Simulation summary

V2CGe in P63/mmc, at 6 GPa by WC -> mean atomic volume 11.3 Å^3/atom
SrSiN2 in I-42d by r2SCAN -> calculated min. direct gap 3.919 eV [measured: SrSiN2 (P21/c): optical gap = 4.2 eV (roughly, at an unstated temperature)]